First-principles data

| Compound | Symmetry | measured | Method | Remark | Result |
|---|---|---|---|---|---|
| YC4 | Cmcm | - | r2SCAN | - | logarithmic mean energy of the phonons that couple 41.6 meV; London penetration depth without defects in r2SCAN 61 nm; coherence length without defects in r2SCAN 1583 nm; product of λ and the phonons' mean square energy in r2SCAN 2025 meV² |
| Ti4Re3Al | Im-3m | - | linear response in PBEsol | - | electron-phonon coupling λ 0.54 |
| KP | P212121 | - | r2SCAN+rVV10 | - | magnetic moment 0.00 μB/atom |
| Ru4Co2Ta3B6 | P1 | - | r2SCAN | - | density 11.79 g/cm³; energy above competing phases 19 meV/atom; cohesive energy 6.89 eV/atom; states at Fermi level 0.48 per eV per atom |
| LuScB2O6 | P2/c | - | r2SCAN | - | computed least direct gap 4.70 eV |
| Bi2In2Tl | P-3m1 | - | r2SCAN+rVV10 | - | volume 33.2 Å³/atom |
| KHCO2 | Cmcm | formation enthalpy -679.7 kJ/mol, or -1.409 eV/atom (298.15 K, critically evaluated thermochemical data) | r2SCAN | - | formation energy -1.38 eV/atom |
| GaOsRuNb | F-43m | - | r2SCAN | - | magnetic moment 0.00 μB/atom |
| Be2ZnS3 | Cmc21 | - | r2SCAN | - | magnetic moment 0.00 μB/atom |
| PaBaP2 | Fd-3m | - | r2SCAN | the magnetic order is undecided | largest atomic moment 0.54 μB; magnetisation 0.07 T; size of the spin polarisation at Fermi level 67 %; lead of parallel spins over the best other order 3 meV per magnetic atom |
| OsAl | Pm-3m | - | r2SCAN | - | magnetic moment 0.00 μB/atom |
| GaInCdSe4 | I-4 | - | r2SCAN+rVV10 | - | magnetic moment 0.00 μB/atom |